DFT results

Formula & Symmetry & System & Functional & Remark & Computed E$_{gap}$ [eV] & experimental value \\
\hline
MgZnGeSe$_4$ & I$\bar{4}$, tetragonal & in the unit cell of ZnCdGeSe$_4$ & DSH & - & 3.4 & - \\
Tl2Ga2AlSb5 & R3m & - & mTASK & - & 0.0 & - \\
Fe$_2$Pd$_7$ & Fmmm, orthorhombic & - & HSE06 & - & 0.0 & - \\
ordered Zn$_2$Sn$_{0.5}$Si$_{0.5}$O$_4$ & I$\bar{4}$, tetragonal & - & HSE06 & - & 3.6 & - \\
ordered In$_{0.75}$Al$_{0.25}$As & P3m1, trigonal & - & DD-RSH-CAM & - & 0.9 & - \\
Rb$_2$Li$_2$SnO$_4$ & C2/m, monoclinic & - & HSE06 & - & 4.3 & - \\
SrAgPt$_2$Sn & I$\bar{4}$m2, tetragonal & in the unit cell of SrMgPt$_2$Sn & HSE06 & - & 0.0 & - \\
A15 V$_3$Au & - & -0.8% isotropic strain within the (110) plane & PBEsol & - & 0.0 & unstrained V3Au (A15, Pm-3n): band gap 0 eV (a metal, no gap) \\
MgO & P63/m & - & GW (G0W0@HSE06) & - & 6.2 & MgO (NaCl type, Fm-3m): band gap 8.0 eV \\
NbRu3Si2 & P4/mmm & - & HSE06 & - & 0.0 & - \\
Cd$_2$HgSe$_2$Te & Cm, monoclinic & - & HSE06 & - & 0.4 & - \\
SnSiC & P-3m1 & +1.5% uniaxial strain along [1-100] & revTPSS & - & 0.0 & - \\
ScCu$_2$YO$_4$ & P$\bar{3}$m1, trigonal & - & HSE06 & - & 3.7 & - \\
Ta2WRu & F-43m & - & HSEsol & - & 0.0 & - \\
Sr2CdO3 & Immm & - & HSE06 & - & 3.2 & - \\
TiSnPtTe$_6$ & P3m1, trigonal & - & r2SCAN+D3(BJ) & - & 0.0 & - \\
ordered Sr$_{0.5}$Ca$_{0.5}$S$_2$ & P2/c, monoclinic & - & LDA & - & 1.4 & - \\
Ti$_4$CuC$_2$Sb & P$\bar{6}$m2, hexagonal & - & vdW-DF-cx & - & 0.0 & - \\
VWCu$_2$ & Cmmm, orthorhombic & in the unit cell of VWIr$_2$ & HSE06 & - & 0.0 & - \\
In$_2$SnBi$_2$ & C2/m, monoclinic & - & r2SCAN & - & 0.0 & - \\
NiB & Cmcm, orthorhombic & shear strain of +6.75% between the [100] and [010] directions & HSEsol & - & 0.0 & unstrained NiB (Cmcm): band gap 0 eV (metallic, no gap) \\
Ba$_2$CuAl$_2$ & R$\bar{3}$m, rhombohedral & - & OFR2 & - & 0.0 & - \\
HfRu$_2$Ga & Immm, orthorhombic & - & r2SCAN & - & 0.0 & - \\
Ag2HgGeS3Se & Cm & - & optB88-vdW & - & 0.0 & - \\
NaHgSbS$_4$ & I$\bar{4}$, tetragonal & - & PBEsol & - & 1.6 & - \\
NaCdPS4 & I-4 & - & HSE06 & - & 4.0 & - \\
hexagonal CdTe & - & - & HSE06 & - & 1.5 & CdTe (P63mc): band gap 1.47 eV (film, UV-Vis absorption) \\
MnW3B8 & Fmmm & - & r2SCAN & not the ground state & 0.0 & - \\
Sc$_2$Au$_4$ZnGa & P4/mmm, tetragonal & - & HSE06 & - & 0.0 & - \\
CaLu$_2$Ru & P4/mmm, tetragonal & in the unit cell of CaY$_2$Ru & LAK & - & 0.0 & - \\
SrCdSn$_2$O$_6$ & R3, rhombohedral & - & HSE06 & - & 2.9 & - \\
SrAg$_2$PbCl$_6$ & R$\bar{3}$, rhombohedral & at 4.5 gigapascals & HSE06 & - & 4.3 & - \\